Calculated properties

PBE predicts that rhombohedral InGaAl2Se6 (space group R3) has a volume of 22.8 Å³/atom.
PBE predicts that trigonal MgZnO2 (space group P3m1) (+2% biaxial strain in the (0001) plane) has a lowest optical phonon at the zone centre (negative if imaginary) of 136.8 cm⁻¹, a mean electronic relative permittivity of 3.826 and a long-wavelength refractive index (mean over directions) of 1.956.
PBE predicts that rhombohedral PdAuAl4 (space group R-3m) (at 7.5 GPa) has a density of states within about 0.2 eV of the Fermi level of 0.333 states/eV per atom.
PBE+U gives rhombohedral BaNi2P2O8 (space group R-3) a formation energy of -2.56 eV/atom.
PBEsol gives trigonal Pr2O3 (space group P-3m1) a volume of 14.5 Å³/atom. Experimentally, Pr2O3 (P321) has a volume of 15.40 Å³/atom (diffraction).
HSE06 predicts that a freestanding sheet of HfSSe has a computed smallest direct gap of 2.463 eV.
r2SCAN+D4 gives wurtzite AlN (space group P63mc) (on the lattice of GaN) a lowest optical phonon at the zone centre (negative if imaginary) of 246.4 cm⁻¹, a mean electronic relative permittivity of 4.346, a long-wavelength refractive index (mean over directions) of 2.085 and a birefringence (extraordinary less ordinary index) of 0.053. Experimentally, unstrained AlN (P63mc) has an electronic permittivity of 4.6 and a refractive index of 2.15 (infrared).
PET-MAD-S 1.6 (machine-learned potential) gives tetragonal SiGe (space group I-4m2) a formation energy of 0.00 eV/atom.
PBEsol gives TaNbC2 (space group P3m1) a formation energy of -0.66 eV/atom.
CHGNet 0.3.0 (machine-learned potential) predicts that B2 NiMn has a volume of 12.4 Å³/atom. In experiments on NiMn (Pm-3m), the volume is 13.23 Å³/atom (diffraction).
Vashishta (force field) predicts that 2H-SiC (space group P63mc) (+0.5% uniaxial strain along [0001]) has a volume of 10.2 Å³/atom. Measurements on unstrained SiC (P63mc) find a volume of 10.34 Å³/atom (diffraction).
PBEsol predicts that rhombohedral Ag2CdMnCl6 (space group R3) has a net magnetic moment of 0.50 μB/atom.
r²SCAN gives KF (space group Fm-3m) (+1.6% biaxial strain in the (001) plane) a computed smallest direct gap of 6.747 eV. As measured, unstrained KF (Fm-3m) has a band gap of 10.9 eV.
revPBE predicts that tetragonal GeSi11 (space group P-4m2) (+2.4% biaxial strain in the (001) plane) (remark: doubtful: the gap is so narrow that the bands may be inverted) has a hole mass (harmonic mean over directions) of 0.191 m_e.
PBE gives monoclinic Ga3AlP4 (space group Cm) a volume of 20.9 Å³/atom.
PBEsol predicts that trigonal GaAlAsSb (space group P3m1) has a lowest optical phonon at the zone centre (negative if imaginary) of 45.96 cm⁻¹.
WC gives tetragonal LiZn2Tl (space group I4/mmm) a density of states within about 0.2 eV of the Fermi level of 0.324 states/eV per atom and a mean Fermi velocity of 10.89 10⁵ m/s.
r²SCAN predicts that orthorhombic Hf2ZrRuN4 (space group Pmmm) (-1.6% biaxial strain in the (001) plane) has a lattice constant a of 3.160 Å, a lattice constant b of 4.463 Å, a lattice constant c of 6.272 Å, a density of 11.36 g/cm³, a mean distance to the nearest neighbour of 2.204 Å and a shortest distance from Zr to its first shell of neighbours of 2.232 Å.
PBE0@PBE predicts that α-PtO2 (space group P-3m1) (+1.2% biaxial strain in the (0001) plane) has a computed smallest direct gap of 4.122 eV.
PBE gives tetragonal TiHfCN (space group P4/mmm) (-1.6% biaxial strain in the (100) plane) a volume of 11.0 Å³/atom.
PBE+D3(BJ) gives orthorhombic ScB7N8 (space group Amm2) a formation energy of -0.97 eV/atom.
PBE predicts that a sheet of BiSBr (+1.5% biaxial strain in its plane) (remark: without LO-TO splitting) has a highest zone-center phonon frequency of 231 cm-1.
PBE gives rhombohedral AlCu (space group R-3m) a volume of 13.8 Å³/atom. Experimentally, AlCu (C2/m) has a volume of 14.03 Å³/atom (diffraction).
HSE06@PBE gives orthorhombic K2NaGaP2 (space group Ibam) (+1.5% uniaxial strain along [010]) a computed smallest direct gap of 1.955 eV.
LDA gives CdHgZnS3 (space group Imm2) (+4.5% shear strain between [001] and [100]) a mean distance to the nearest neighbour of 2.408 Å, a shortest distance from S to its first shell of neighbours of 2.315 Å and a longest distance from S to its first shell of neighbours of 2.516 Å.
LDA predicts that monoclinic RhCo2 (space group C2/m) (-3% uniaxial strain along [010]) has a net magnetic moment of 1.00 μB/atom.
revPBE gives hexagonal Re3Co3Pt2 (space group P-6m2) (remark: doubtful: it includes the strain energy of another functional's geometry) a formation energy of 0.03 eV/atom.
MACE-MPA-0 (machine-learned potential) gives tetragonal Ba2ZrPbO6 (space group P4/mmm) an elastic constant C44 of 57.91 GPa, a Poisson's ratio (Hill average) of 0.270, a longitudinal speed of sound in a polycrystal of 5.428 km/s, a transverse speed of sound in a polycrystal of 3.048 km/s and an elastic Debye temperature of 401.4 K.
LDA predicts that Ge2BiGaTe5 (space group R3m) has a density of states within about 0.2 eV of the Fermi level of 0.312 states/eV per atom.
PET-OMat-S (machine-learned potential) predicts that monoclinic MgNiO2 (space group C2/m) (+0.75% biaxial strain in the (001) plane) has a volume of 9.6 Å³/atom.
PBEsol gives Ge3N4 (space group I-43d) a lowest optical phonon at the zone centre (negative if imaginary) of 141.8 cm⁻¹ and a mean electronic relative permittivity of 5.747.
PBE+D3(BJ) predicts that hexagonal NbW2MoS8 (space group P-6m2) (remark: doubtful) has a density of states within about 0.4 eV of the Fermi level of 0.186 states/eV per atom.